- cubic Laves phase NbCo$_2$, ε_[001] = -1.5%, uniaxial: PBEsol V/N 12.1 Å³/atom; vs observed: unstrained NbCo2 (Fd-3m): volume 12.95 Å³/atom (diffraction)
- Ni$_3$GeS$_4$ (#25): r2SCAN+rVV10 V/N 16.4 Å³/atom
- Zr$_3$GeP (#63): PBEsol ρ 6.455 g cm⁻³, mean NN distance 2.543 Å, a 3.743 Å, b 11.05 Å, lattice constant c 9.384 Å, mean Ge-site bond distance (CN = 8) 2.888 Å
- MoPt$_2$Se$_5$Te (#156): HSE06 calculated band-gap energy 0.00 eV
- BP (#194), biaxially strained by +0.75% in the (0001) plane: B1WC calculated band-gap energy 1.35 eV; vs observed: unstrained BP (F-43m): band gap 2.1 eV (indirect)
- Cs$_2$MoI$_3$Br$_3$ (#164): r²SCAN electronic DOS in a window of about ±0.4 eV centered on the Fermi energy 0.483 states/eV per atom, DOS spin polarization near E$_F$ 76.34 %, max. atomic spin moment m$_s$ 1.895 μB
- ordered Sr$_{0.5}$Ca$_{1.5}$Si$_{0.5}$Ge$_{0.5}$ (#8): HSE06 (remark: doubtful: it includes the strain energy of another functional's geometry) energy relative to the ordered Pm structure -0.002 meV atom⁻¹
- Cs-Au-Bi compound Cs$_2$AuBi (#63), biaxially strained by -1.5% in the (100) plane: HSE06 calculated band-gap energy 1.39 eV